{"compound": "CaMg3P2N6", "space_group": "P1, no. 1", "method": "DFT-r2SCAN", "lowest optical phonon at the zone centre (negative if imaginary) [cm⁻¹]": 196.3, "mean electronic relative permittivity": 4.126, "long-wavelength refractive index (mean over directions)": 2.031}
{"compound": "K2SiF2Cl4", "space_group": "C2/m, no. 12", "method": "DFT-r2SCAN", "mean electronic relative permittivity": 2.374, "long-wavelength refractive index (mean over directions)": 1.541}
{"compound": "MnCoPtNi", "space_group": "P-1, no. 2", "method": "DFT-r2SCAN", "density of states within about 0.4 eV of the Fermi level [states/eV per atom]": 0.592, "spin polarisation near the Fermi level [%]": -37.60, "largest spin moment on one atom [μB]": 3.841}
{"compound": "CsZn4P3", "space_group": "P4/mmm, no. 123", "system": "-1.2% uniaxial deformation along [001]", "method": "DFT-r2SCAN", "energy relative to the unstrained cell [meV/atom]": 0.451, "uniaxial stress, positive in tension [GPa]": -0.695}
{"compound": "ordered LuTa0.5Nb0.5O4", "space_group": "P2, no. 3", "method": "MACE-MPA-0+D3(BJ) (machine-learned potential)", "elastic Debye temperature [K]": 396.8}
{"compound": "CaZn3S2Se2", "space_group": "R3m", "method": "DFT-HSE06", "volume [Å³/atom]": 24.0}
{"compound": "Lu2Pd2PBiO2", "space_group": "P4mm, no. 99", "method": "DFT-PBEsol", "bulk modulus [GPa]": 80}
{"compound": "HfRh4Zn2Si", "space_group": "P4/mmm, no. 123", "method": "DFT-PBEsol", "bulk modulus [GPa]": 219}
{"compound": "GaCu3", "space_group": "Pm-3m, no. 221", "method": "PET-OMAD-S (machine-learned potential)", "energy of formation [eV/atom]": -0.12}
{"compound": "Ag4Co", "space_group": "I4/m", "method": "DFT-HSE06", "calculated band gap [eV]": 0.00}
{"compound": "V2Nb5", "space_group": "R-3m, no. 166", "method": "BEEF-vdW", "volume [Å³/atom]": 16.9}
{"compound": "CrPd2", "space_group": "Fmmm, no. 69", "method": "DFT-PBEsol", "bulk modulus [GPa]": 186}
{"compound": "Cd2HgSeTe2", "space_group": "Imm2, no. 44", "method": "DFT-r2SCAN", "mean electron mass [m_e]": 0.04}
{"compound": "BiSbS2O6F2", "space_group": "Pm, no. 6", "method": "DFT-r2SCAN", "mean electronic relative permittivity": 3.278, "long-wavelength refractive index (mean over directions)": 1.811}
{"compound": "GaAl2BP4", "space_group": "Pm, no. 6", "method": "DFT-PBEsol", "remark": "doubtful", "static permittivity": 11.5}
{"compound": "ordered ZnS0.25Se0.5Te0.25", "space_group": "P-4m2, no. 115", "method": "GAM", "lowest optical phonon at the zone centre (negative if imaginary) [cm⁻¹]": 54.48}
{"compound": "ordered Ga2CS0.5Se0.5", "space_group": "I-4, no. 82", "method": "DFT-PBEsol", "static permittivity": 13.7}
{"compound": "Zn3CdBi2P2N8", "space_group": "P1", "system": "on the lattice of Zn3CdIn2P2N8", "method": "HISS", "calculated band gap [eV]": 2.60}
{"compound": "ordered Nb0.4Ta0.6", "space_group": "C2/m, no. 12", "method": "DFT-HSE06", "volume [Å³/atom]": 18.0}
{"compound": "Ti2GaC", "space_group": "R3m, no. 160", "method": "PBEsol+DMFT", "largest lasting moment of a d shell in the paramagnet [μB]": 0.071, "largest instantaneous moment of a d shell [μB]": 1.561, "mass enhancement of the quasiparticles": 1.102}
{"compound": "LiYSe2", "space_group": "P3m1, no. 156", "method": "DFT-HSE06", "mean electron mass [m_e]": 0.77}
{"compound": "CsInH4", "space_group": "F-43m, no. 216", "method": "DFT-HSE06", "mean electron mass [m_e]": 0.68}
{"compound": "MgCdZn2Te4", "space_group": "P-4m2", "method": "DFT-PBEsol", "bulk modulus [GPa]": 44}
{"compound": "NbW2C", "space_group": "Cmcm, no. 63", "method": "DFT-HSE06", "energy of formation [eV/atom]": 0.05}
{"compound": "BaCaF4", "space_group": "I41/amd", "system": "on the lattice of SrCaF4", "method": "DFT-PBEsol", "lowest optical phonon at the zone centre (negative if imaginary) [cm⁻¹]": 115.7}
{"compound": "chalcopyrite AgAlSe2", "space_group": "I-42d", "experiment": "band gap 2.5 eV", "method": "DFT-HSE06", "calculated band gap [eV]": 2.31}
{"compound": "Rh2In2Sn", "space_group": "P-3m1, no. 164", "system": "-3% biaxial strain parallel to (0001)", "method": "HSEsol", "density of states within about 0.2 eV of the Fermi level [states/eV per atom]": 0.296, "mean in-plane stress, positive in tension [GPa]": -7.944}
{"compound": "Cs2LiBiBr6", "space_group": "Fm-3m, no. 225", "method": "PBE0", "calculated band gap [eV]": 4.41}
{"compound": "AgAlSnS4", "space_group": "I-4, no. 82", "system": "-0.8% biaxial strain parallel to (001)", "method": "B1WC", "calculated band gap [eV]": 2.73}
{"compound": "CsHF", "space_group": "C2/m, no. 12", "system": "+0.75% uniaxial deformation along [100]", "method": "DFT-r2SCAN", "static permittivity": 5.7}
{"compound": "In3Al2N4As", "space_group": "R3m", "system": "-3% biaxial strain in the (10-10) plane", "method": "WC", "density of states within about 0.2 eV of the Fermi level [states/eV per atom]": 0.056}
{"compound": "ZrTeHI", "space_group": "R3m", "method": "SevenNet-0+D3(BJ) (machine-learned potential)", "lowest optical phonon at the zone centre (negative if imaginary) [cm⁻¹]": 63.37}